First-principles data

MgBaSbF [P4/nmm, #129] | LDA | calculated energy band gap: 1.14 eV
δ-TaNO, +1.5% isotropic strain within the (001) plane | LDA | mean clamped-ion dielectric constant: 7.801 | polarization-averaged long-wavelength refractive index: 2.793 | ne − no: -0.160
Sr2TlInBr2Cl4 [P1] | PBEsol | G_Hill: 5.57 GPa | isotropic Young's modulus in the Voigt–Reuss–Hill (VRH) scheme: 15.16 GPa | maximum zone-centre vibrational frequency of the computational cell: 216.9 cm^-1 | ΔE_mix vs. R3 Sr₂TlInBr₆ and R3 Sr₂TlInCl₆: 0.860 meV atom⁻¹ | Poisson's ratio νH in the Hill approximation: 0.362 | longitudinal acoustic velocity (polycrystalline average): 2.575 km/s
Hf₄Zr₄SiGe₃ [I4mm, #107] | HSE06 | formation energy: -0.67 eV/atom
ZrS [P4/nmm], +0.8% biaxial strain in the (110) plane | PBEsol | mean density of states in a window of roughly ±0.2 eV centred on EF: 0.677 states/eV per atom | strain energy Es: 2.409 meV atom⁻¹ | mean in-plane stress σ∥ (positive = tensile): 2.616 GPa
InCdAlO₄ [R3m, #160] | MACE-MPA-0 (machine-learned potential) | bulk elastic modulus: 144 GPa
CdZr₅ [P4/mmm, #123] | PET-MAD-S 1.6 (machine-learned potential) | G_Hill: 23.54 GPa | isotropic Young's modulus in the Voigt–Reuss–Hill (VRH) scheme: 63.92 GPa | c11: 121.3 GPa | c12: 33.59 GPa | c13: 66.47 GPa | c33: 98.27 GPa
LaN2 [C2/c] | BLYP | formation energy: -0.86 eV/atom
Al₂NP [Pmn2₁, #31], -2% isotropic strain within the (001) plane | PBEsol | lowest Γ-point phonon frequency excluding acoustic modes (imaginary reported as negative): 77.19 cm^-1 | average κL at 300 K: 28.72 W/m-K | κl,avg (300 K, no isotope scattering): 28.73 W/m-K
InGaTe3 [P21/m] | MACE-MPA-0+D3(BJ) (machine-learned potential) (remark: without LO-TO splitting) | highest-frequency Γ mode without LO–TO splitting: 214 cm^-1
hexagonal tantalum diboride, -3% strain applied along the [112̄0] axis | r²SCAN | atomic volume: 9.0 Å³ per atom; vs experimental value: unstrained TaB2 (P6/mmm): volume 8.90 Å³/atom (diffraction)
Mg3Sc4Rh [P4/mmm] | BEEF-vdW | formation energy: -0.27 eV/atom
Mg2GeS4 [Fd-3m] | SevenNet-0+D3(BJ) (machine-learned potential) | formation energy: -1.04 eV/atom
Zn₂Cu₃Sr [P6/mmm, #191] | HSE06 | calculated energy band gap: 0.00 eV
AuAsTe₄ [C2/m, #12] | PET-OMat-S (machine-learned potential) | lowest Γ-point phonon frequency excluding acoustic modes (imaginary reported as negative): 33.07 cm^-1
wurtsalt ZrZnN₂, at 5 GPa | HSE06 | calculated energy band gap: 3.19 eV
Rb₂TeS₂ [Cmc2₁, #36], +1% isotropic strain within the (001) plane | LDA | strain energy Es: 0.979 meV atom⁻¹ | mean in-plane stress σ∥ (positive = tensile): 0.528 GPa
W₃Mo₂N₅ [P6̄m2, #187] | PBEsol (remark: without LO-TO splitting) | highest-frequency Γ mode without LO–TO splitting: 503 cm^-1
AuHgPd₂Sc₂ [Amm2, #38] | PBEsol | θD from elastic constants: 265.3 K
Ag3O [P-31m] | HSEsol | atomic volume: 14.8 Å³ per atom; vs experimental value: volume 15.16 Å³/atom (diffraction)
AlAg₂BS₄ [I4̄, #82], -1.5% isotropic strain within the (001) plane | r²SCAN | lowest Γ-point phonon frequency excluding acoustic modes (imaginary reported as negative): 37.87 cm^-1 | mean clamped-ion dielectric constant: 6.096 | polarization-averaged long-wavelength refractive index: 2.469 | ne − no: -0.077
ZnBi2SnO6 [R3] | SevenNet-0 (machine-learned potential) | formation energy: -1.40 eV/atom
Y2PdN2 [I4/mmm] | r²SCAN | atomic volume: 15.1 Å³ per atom
Sn₄Sc₇Zr [I4̄2m, #121] | PET-OMat-S (machine-learned potential) | bulk elastic modulus: 67 GPa
NiBaAs₂ [Cmcm, #63] | PBEsol (remark: without LO-TO splitting) | highest-frequency Γ mode without LO–TO splitting: 222 cm^-1
Rb₂Se (rubidium selenide) [Fdd2, #43], with the lattice vectors of Cs₂Se | r²SCAN | static relative permittivity: 11.0
Pt₂ZrS₂Te₄ [P3m1, #156] | rVV10 | atomic volume: 25.2 Å³ per atom
Al₂CF₂ [P3̄m1, #164] | PBEsol | formation energy: -1.72 eV/atom
La2IrAg [P4/mmm] | rMS-RPBEl | mean density of states in a window of roughly ±0.2 eV centred on EF: 0.710 states/eV per atom | mean Fermi velocity ⟨vF⟩: 5.769 10⁵ m/s
InSc₂Al [P4/mmm, #123] | r²SCAN (remark: doubtful: differences from other cells or methods may come from unequal k-meshes, smearings or other settings; without LO-TO splitting) | highest-frequency Γ mode without LO–TO splitting: 279 cm^-1
SrLi₂GeSe₂S₂ [Fmm2, #42] | PBEsol | bulk elastic modulus: 39 GPa
Ga4Se3S5 [P1], +2.4% biaxial strain in the (001) plane, other dimensions held | PBEsol (remark: without LO-TO splitting) | highest-frequency Γ mode without LO–TO splitting: 377 cm^-1